When Ca4Ni4CrO3(PO4)(P2O7)3 (P1) is calculated with r2SCAN+U, the volume is 11.5 Å³/atom.

As measured, Cu2ZnSnSe4 (I-42m) has a volume of 22.93 Å³/atom (diffraction). We ran hybrid DFT (HSE06) on kesterite Cu<sub>2</sub>ZnSnSe<sub>4</sub> (No. 82) and found that its volume is 23.5 Å³/atom.